With r²SCAN, we obtain for BeMgNa2F6 (space group Fm-3m) a net spin moment of 0.00 μB per atom.

With HSE06, we obtain for Al2Ti3S6Br6 (space group P-31m) a calculated electronic band gap of 1.15 eV.

Calculations on Ca3CdCr8O16 (space group Pmm2) with r2SCAN+U yield a calculated density of 4.60 g/cm^3 and an energy relative to competing phases of 25 meV atom⁻¹.

With r²SCAN, we obtain for Ga2Ni4FeMn (space group R-3m) a net spin moment of 1.08 μB per atom.

With r2SCAN+U, we obtain for Fe3Li4F12 (space group C2) an E_form of -2.85 eV atom⁻¹.

With PBE, we obtain for Rh3Sn (space group P63/mmc) a bulk modulus B0 of 202 GPa.

Calculations on RbCl3 (space group Pa-3) with r²SCAN yield an E_form of -1.21 eV atom⁻¹.

Measurements on Sm2O2Te (I4/mmm) find a volume of 20.23 Å³/atom (diffraction). Calculations on Sm2O2Te (space group I4/mmm) with PBE yield an atomic volume of 20.7 Å^3/atom.

Calculations on NiLiF4 (space group Cmm2) with r2SCAN+U yield a maximum local moment m_max of 2.22 μB and a saturation magnetisation μ_0M_s of 0.32 T.

Calculations on Tc2MnCaO6 (space group R3) with HSE06 yield a calculated min. direct gap of 2.72 eV and a calculated density of 5.66 g/cm^3.

With PBE, we obtain for AlCuTi (space group Cmcm) (treated as non-magnetic) a bulk modulus B0 of 127 GPa.

With r²SCAN, we obtain for Ru3Nb2GeSi (space group R3m) (treated as non-magnetic) an E_form of -0.51 eV atom⁻¹.

Calculations on LaAu3 (space group P63/mmc) with PBE yield a net spin moment of 0.00 μB per atom.

With HSE06, we obtain for PtCd2O4 (space group Pbam) an E_form of -0.88 eV atom⁻¹.

Calculations on Rb4TeO5 (space group I4) with r2SCANh yield a net spin moment of 0.00 μB per atom.

Calculations on AlPtCu2 (space group F-43m) with PBE yield an atomic volume of 13.5 Å^3/atom.

Calculations on GaPtLa (space group P213) with r²SCAN yield an E_form of -1.07 eV atom⁻¹.

With r²SCAN, we obtain for PdCs3H5 (space group P4/mbm) a calculated density of 4.09 g/cm^3, an energy relative to competing phases of 21 meV atom⁻¹ and a cohesion energy of 2.29 eV atom⁻¹.

With PBE, we obtain for Mg2Er (space group I4/mmm) a calculated density of 4.68 g/cm^3, an energy relative to competing phases of 23 meV atom⁻¹ and a density of states at the Fermi energy of 0.86 per eV per atom.

With r²SCAN, we obtain for RuK2CsO4 (space group P-1) a maximum local moment m_max of 1.32 μB, a saturation magnetisation μ_0M_s of 0.00 T and an energy gain of the FM state over the most stable alternative spin configuration of -48 meV per magnetic atom.

Calculations on Rh3PdSi4 (space group R3) (no spin) with r²SCAN yield a bulk modulus B0 of 229 GPa.

With r²SCAN, we obtain for Os2Y3Si3 (space group Cmcm) a calculated density of 7.89 g/cm^3, a cohesion energy of 6.17 eV atom⁻¹ and a density of states at the Fermi energy of 0.33 per eV per atom.

Calculations on SrTl (space group Pm-3m) with r²SCAN yield a calculated density of 7.22 g/cm^3, a cohesion energy of 2.46 eV atom⁻¹ and a density of states at the Fermi energy of 0.52 per eV per atom.

With r²SCAN, we obtain for NpTe2 (space group Immm) a calculated density of 8.25 g/cm^3, an energy relative to competing phases of 70 meV atom⁻¹, a cohesion energy of 4.14 eV atom⁻¹ and a density of states at the Fermi energy of 0.21 per eV per atom.

Calculations on ScGaF6 (space group R-3) with r²SCAN yield an E_form of -3.59 eV atom⁻¹.

With r²SCAN, we obtain for InNi2Nb2 (space group P4/mbm) a shear modulus of elasticity of 56.9 GPa and an E-modulus of 155 GPa.

Calculations on ZrOF (space group P4/mmm) with r²SCAN yield a calculated density of 5.23 g/cm^3, a cohesion energy of 6.57 eV atom⁻¹ and a density of states at the Fermi energy of 0.307 per eV per atom.

Calculations on cubic AlLiK2F6 (gap: HSE06) with the Bethe-Salpeter equation (on r2SCAN's bands) yield a BSE binding energy of the lowest singlet exciton of 1.758 eV, an energy separation from S1 to the first bright excitonic state of 421 meV, a total oscillator strength of the first bright excitonic transition of 18.03 per nm³, an oscillator strength of the first bright exciton along its strongest polarization direction of 18.0 per nm³ and an exciton singlet–triplet splitting of 296.1 meV.

With r²SCAN, we obtain for CrK2I4 (space group I4/mmm) an E_form of -1.20 eV atom⁻¹.

Calculations on CsSiBO4 (space group Pnma) with r2SCAN0 yield an E_form of -2.77 eV atom⁻¹.

With r²SCAN, we obtain for VMnF5 (space group C2/c) an atomic volume of 13.2 Å^3/atom.

With r2SCAN+rVV10, we obtain for SiOI2 (space group Cmc21) an atomic volume of 35.6 Å^3/atom.